## In6N4PAs in P3m1, trigonal
r2SCAN+D4 results
average volume per atom: 19 Å³/atom

## ZnS in P63mc, +3% biaxial strain in the (0001) plane, other dimensions held
Stillinger-Weber (force field) results
strain-induced change in total energy: 17.17 meV/atom
avg. in-plane stress (+ = tension): 4.574 GPa

## Pr-Au-Sn compound PrAuSn in P63mc, hexagonal, in the PrAuGe lattice
PBEsol+SOC results
net spin moment: 0.7 Bohr magnetons per atom

## h-BN in P63/mmc, hexagonal, 4 GPa
HSE06 hybrid DFT results
calculated energy band gap: 5.4 eV
lab value: BN (hexagonal, P63/mmc) at ambient pressure: band gap = 6.0 eV (direct)

## paramontroseite VO2 in Pnma, +2.4% biaxial strain in the (010) plane, other dimensions held
HSE12s results
remark: doubtful
calculated energy band gap: 1.9 eV
lab value: unstrained VO2 (P21/c): band gap = 0.7 eV (300 K)

## MnP-type NiSi in Pnma, +1% biaxial strain in the (100) plane
MS-PBEl results
average volume per atom: 12 Å³/atom
lab value: unstrained NiSi (Pnma): volume = 12.15 Å³/atom (diffraction)

## Hg2Zn2Se3Te in Cm, monoclinic
r2SCAN+rVV10 results
average volume per atom: 27 Å³/atom

## Y2VAsO8 in I-4m2
mBEEF results
average volume per atom: 13 Å³/atom

## Ag2CaSnCl6 in R3
vdW-DF3-opt2 results
effective mass of electrons: 1.59 mₑ

## Heusler MnCo2Sb in Fm-3m, cubic
optB86b-vdW results
remark: without LO-TO splitting
highest phonon wavenumber at q = 0 (without LO–TO splitting): 232 1/cm

## MgRh6Si4 (magnesium rhodium silicide) in P-6m2, hexagonal
DFT (PBEsol) results
calculated energy band gap: 0.0 eV

## Sr2PdZn in R3m
DFT (PBEsol) results
remark: without LO-TO splitting
highest phonon wavenumber at q = 0 (without LO–TO splitting): 193 1/cm

## Sn3Si6C in Imm2, orthorhombic
r2SCAN meta-GGA results
average volume per atom: 22 Å³/atom

## Sr2LiSi (strontium lithium silicide) in Amm2, orthorhombic, in the Sr2CuSi lattice
HSE06 hybrid DFT results
DOS within ~0.2 eV of EF: 0.579 states/eV per atom
average vF: 3.258 10⁵ m/s

## CsLaSe2O8 in P-3m1, trigonal
MACE-MPA-0 (machine-learned potential) results
average volume per atom: 23 Å³/atom

## Sr2AgAs (strontium silver arsenide) in Fm-3m, cubic
r2SCAN meta-GGA results
calculated density: 5.286 g/cm^3
average nearest-neighbor distance: 3.318 Å
lattice parameter along the a axis: 7.663 Å
mean bond length between the Sr site and its 8 nearest neighbours: 3.318 Å

## white tin (Sn)
r2SCAN meta-GGA results
average volume per atom: 28 Å³/atom
lab value: volume = 27.06 Å³/atom (298 K, diffraction)

## La2CrMoO8 (lanthanum chromium molybdenum oxide) in C2, monoclinic, ε_[001] = +2%, uniaxial
AM05 results
highest spin magnetic moment among all atomic sites: 1.633 μB

## Ta4WC2N3 in P3m1
rSCAN results
DOS within ~0.2 eV of EF: 0.257 states/eV per atom

## Cs2ScAlTe4 (cesium scandium aluminum telluride) in C2, monoclinic, (001)-plane biaxial strain: +3%, cell clamped out of plane
MACE-MPA-0 (machine-learned potential) results
strain-induced change in total energy: 4.088 meV/atom
avg. in-plane stress (+ = tension): 0.445 GPa

## KBiNb2O6 in P4mm
DFT-LDA results
calculated energy band gap: 0.0 eV

## Ta2N (tantalum nitride) in P63/mmc, hexagonal
HSE06 hybrid DFT results
average volume per atom: 13 Å³/atom

## GaAl2P3 (gallium aluminum phosphide) in P3m1, trigonal, ε_[0001] = -0.8%, uniaxial
r2SCAN meta-GGA results
lattice parameter along the a axis: 3.871 Å
lattice constant c: 9.387 Å
calculated density: 2.953 g/cm^3
average nearest-neighbor distance: 2.357 Å
shortest Al–neighbor distance in the first coordination shell: 2.354 Å
maximum first-shell bond length around aluminum: 2.365 Å

## W-Rh-Cu compound WRh2Cu in I4/mmm, tetragonal
DFT (PBEsol) results
DOS within ~0.2 eV of EF: 0.446 states/eV per atom
average vF: 5.582 10⁵ m/s
shear modulus (VRH average): 117.7 GPa
Hill-averaged Young's modulus: 310.6 GPa
elastic stiffness coefficient c11: 370.2 GPa
elastic stiffness coefficient c12: 230.8 GPa

## GeS2 in P21/c, monoclinic
r2SCAN+D3(BJ) results
mean Ge–neighbor distance (4 nearest neighbors): 2.226 Å

## Cs2SrSn2SeS3 in Cm, monoclinic
HSE06 hybrid DFT results
average distance from Se to the nearest atom: 2.776 Å
average distance from S to the nearest atom: 2.553 Å

## Sr6AsN in C2/m, monoclinic, ε_[100] = -1%, uniaxial
DFT (PBEsol) results
softest optical mode frequency at q = 0 (negative if unstable): 51.67 1/cm

## Ca2PtO4 (calcium platinum oxide) in Imma, orthorhombic
r2SCAN+rVV10 results
hole effective mass mh* harmonically averaged over directions: 1.633 mₑ

## BaMnGe in P4/nmm, at 1 GPa
DFT (PBEsol) results
softest optical mode frequency at q = 0 (negative if unstable): 61.72 1/cm

## CuSnO2 (copper tin oxide) in P63/mmc, hexagonal
r2SCAN meta-GGA results
DOS within ~0.2 eV of EF: 0.464 states/eV per atom
spin polarisation near the Fermi level: -58.13 %

## Na-La-Y-Ag compound NaLaYAg in P4mm, tetragonal
DFT-LDA results
E_form: 0.0 eV/atom

## Sc3Al2GaN6 (scandium aluminum gallium nitride) in P3m1, trigonal
PET-MAD-S 1.6 (machine-learned potential) results
softest optical mode frequency at q = 0 (negative if unstable): 78.22 1/cm
κl,avg (300 K): 40.12 W/mK
κL perpendicular to c at 300 K: 49.14 W/mK
κL along the c axis at 300 K: 22.07 W/mK
isotropic average of the lattice thermal conductivity tensor at 300 K in the absence of isotopic disorder: 40.50 W/mK